Simulation summary

NaScPBr (R3m)
functional: MACE-MPA-0 (machine-learned potential)
frequency of the lowest Γ-point optical mode (negative values denote imaginary frequencies): 75.01 cm^-1

Sr2BiNbO6 (P4/mmm)
functional: MACE-MPA-0 (machine-learned potential)
elastic tensor component C44: 29.61 GPa

MgZnO2 (P3m1), -2% (0001) biaxial strain
functional: LDA
mean atomic volume: 11 Å³/atom

Y3In2Ga3 (P-6m2)
functional: PBE
mean atomic volume: 26 Å³/atom

Ir (Fd-3m)
functional: MEAM (force field)
structural energy difference ΔE relative to the fcc phase: 1201 meV atom⁻¹

FeB2 (P6/mmm), uniaxial ε_[0001] = +2.4%, ε⊥ = 0
functional: PBEsol
remark: doubtful
strain energy Es: 4.455 meV atom⁻¹

hexagonal close-packed Ni
functional: WC
net spin moment: 0.6 μB/atom
measured: Ni (Fm-3m): saturation moment per atom 0.6 μB (bulk)

Ba2LaRuO6 (R-3)
functional: PBEsol
E_f: -2.5 eV per atom

PbCr2GeO6 (P4mm), lattice parameters set to PbTi2GeO6 values
functional: rev-vdW-DF2
calculated band gap: 0.0 eV

cubic perovskite CaRuO3
functional: r2SCAN
bulk modulus K: 194 GPa

InAlAsP (Pmm2)
functional: PBE0
calculated minimum direct band gap: 2.526 eV

CdCuO2 (Pmc21)
functional: PET-OMat-S (machine-learned potential)
remark: doubtful: it relaxed to a cell whose proportions differ from the given one's by over 8%
bulk modulus K: 77 GPa

BiI3, atomically thin sheet
functional: PBE
valence band maximum below the vacuum level: 6.6 eV

fcc Au
functional: EAM (force field)
mean atomic volume: 17 Å³/atom
measured: volume 16.96 Å³/atom (diffraction)

Pt3Bi2 (P-3m1)
functional: PW91
electronic density of states near the Fermi level (within about 0.2 eV): 0.552 states/eV per atom

Sr3O2S (P-3m1)
functional: HSEsol
calculated minimum direct band gap: 3.720 eV

InAlPSb (R3m)
functional: rVV10
electronic density of states near the Fermi level (within about 0.2 eV): 0.073 states/eV per atom

FeC2N2S2 (P-1)
functional: HSE06
net spin moment: 0.0 μB/atom

WMo3S8 (P-6m2), -0.5% (0001) biaxial strain
functional: LAK
calculated minimum direct band gap: 1.783 eV

Zn7S5Se2 (I-4m2)
functional: Stillinger-Weber (force field)
shear modulus (VRH average): 28.25 GPa
VRH-averaged elastic modulus E: 76.03 GPa
elastic tensor component C11: 119.4 GPa
elastic tensor component C12: 57.13 GPa
elastic tensor component C13: 67.27 GPa
elastic tensor component C33: 116.1 GPa

In2PSb (P3m1), at 3 GPa
functional: LDA
mean atomic volume: 28 Å³/atom

Sr2ZrNbO6 (P4/mmm)
functional: PBE
mass density: 5.412 g cm⁻³
mean nearest-neighbour distance: 2.210 Å
lattice parameter a: 5.825 Å
c-axis lattice parameter: 4.118 Å
average distance from the Nb site to its 6 nearest neighbors: 2.033 Å

Hf3TiSSe7, atomically thin sheet, +2% equibiaxial in-plane strain
functional: LAK
valence band maximum below the vacuum level: 6.0 eV

CaZnTe2 (R-3m)
functional: PBE
direction-averaged hole mass mh (harmonic mean): 0.368 mₑ